| Formula | Symmetry | System | lab value | Theory | Remark | Result |
|---|---|---|---|---|---|---|
| magnesium mercury sulfide (Mg₄HgS₅) | R3m | - | - | HSE | - | calculated direct band gap 2.28 eV; D_calc 3.26 g/cm^3; energy relative to competing phases 23 meV atom⁻¹ |
| Nd2Er3Te6 | C2/m | - | - | r2SCAN+rVV10 | - | D_calc 7.40 g/cm^3; energy relative to competing phases -5 meV atom⁻¹; density of states at the Fermi level 0.44 per eV per atom |
| gadolinium aluminum oxide (Gd₃AlO) | Pm3̄m | - | - | r²SCAN | without scattering by electrons or spins; metallic, and in good metals electrons carry most of the heat; the lattice part leaves out scattering by electrons, so may be too high | r2SCAN-BTE κ_l ∥ a at 300 K 7.33 W/m-K; κ_L along b at 300 K (r2SCAN, phonon BTE) 7.33 W/m-K; phonon thermal conductivity along the c axis at 300 K from r2SCAN Boltzmann transport calculations 7.33 W/m-K; direction-averaged phonon thermal conductivity of the isotopically pure crystal at 300 K from the Boltzmann transport equation with r2SCAN 7.49 W/m-K; highest principal lattice thermal conductivity (LTC) at 300 K from an r2SCAN phonon BTE calculation 7.33 W/m-K |
| MnP-type IrSi | Pnma | - | - | r2SCAN, harmonic | - | highest Γ-point phonon frequency without LO-TO splitting (r2SCAN) 435 cm⁻¹; wavenumber of the largest imaginary mode at the r²SCAN level (written as negative, 0 if absent) -30 cm⁻¹; lowest optical phonon frequency ω_opt(Γ) in r2SCAN (< 0 if imaginary) 86 cm⁻¹; maximum phonon wavenumber at the r2SCAN level 455 cm⁻¹; minimum r2SCAN phonon frequency at cell-doubling zone-boundary points (negative if imaginary) 44 cm⁻¹ |
| magnesium nickel oxide (Mg₂Ni₃O₈) | R3̄m | temperature: 300 | - | Boltzmann equation in r2SCAN+U | - | r2SCAN+U direction-averaged lattice thermal conductivity κ_L at 300 K 33.65 W/m-K; lowest directional κ_L at 300 K (r2SCAN+U, phonon BTE) 12.21 W/m-K; lattice thermal conductivity anisotropy κ_max/κ_min at 300 K (r2SCAN+U, BTE) 3.63; average phonon linewidth-to-frequency ratio at 300 K from the Boltzmann transport equation with r2SCAN+U 0.54 %; wave-like tunneling fraction of the lattice thermal conductivity at 300 K from the Boltzmann transport equation with r2SCAN+U 0.81 % |
| KSrBAs2O8 | Cc | (010) surface | - | r²SCAN | - | γ_surf 0.79 J/m^2 |
| iron cobalt silicide (Fe₃Co₄Si) | I4/mmm | - | - | r²SCAN | - | average interband ε_2 from 800 to 2500 nm 18.9; spectrally averaged (700–1350 nm) volume-normalised absorption of a small nanosphere in water 5.9 μm² per μm³; spectrally averaged (400–700 nm) volume-normalised absorption of a small nanosphere in water 12.8 μm² per μm³ |
| Ag2HgGeTeS3 | Cm | (001) surface | - | r2SCAN+rVV10 | - | γ_surf 0.41 J/m^2 |
| calcium bismuth oxide (Ca₂Bi₁₀O₁₇) | P1 | - | - | DD-r2SCANH with spin-orbit coupling | - | calculated band gap E_g 3.79 eV |
| MgTiIn2 | P4/mmm | wavelength: 633, thickness: 10 | - | PBEsol, from the optical spectrum | - | ω_p,intra 4.05 eV |
| Cu₂GeHgSe₂Te₂ | C2 | - | - | Boltzmann equation in the hybrid HSE06 | k-mesh untested | ratio of κ_L along the most conductive direction to that along the least conductive at 300 K (Boltzmann transport, HSE06) 1.27; HSE06 Boltzmann-transport lattice thermal conductivity κ_l along the poorest-conducting direction at 300 K 1.57 W/m-K; directionally averaged HSE06 κ_L at 300 K 1.84 W/m-K |
| indium monosulfide | I4/mmm | - | InS (orthorhombic, Pnnm): density 5.2 g/cm³ (298 K) | r²SCAN | - | D_calc 5.46 g/cm^3; energy relative to competing phases 44 meV atom⁻¹; crystal binding energy relative to isolated atoms 3.33 eV atom⁻¹ |
| YPt₂Sn intermetallic | P6₃/mmc | - | - | r²SCAN | - | mean atomic volume 20.2 A^3/atom |
| SSb₄Sc₅ | R3̄m | - | - | r2SCAN+rVV10 | - | ΔH_f -1.30 eV atom⁻¹ |
| Ba5Nb4O15 | P-3m1 | start: r²SCAN | smallest direct gap 3.9 eV (powder, diffuse reflectance) | G0W0@r2SCAN | - | lowest direct r2SCAN+G0W0 bandgap 4.52 eV; minimum direct gap minus fundamental gap from G0W0 on top of r2SCAN 0.01 eV |
| D022 niobium trialuminide | I4/mmm | - | - | r2SCAN+rVV10 | - | net magnetization 0.00 μB per atom |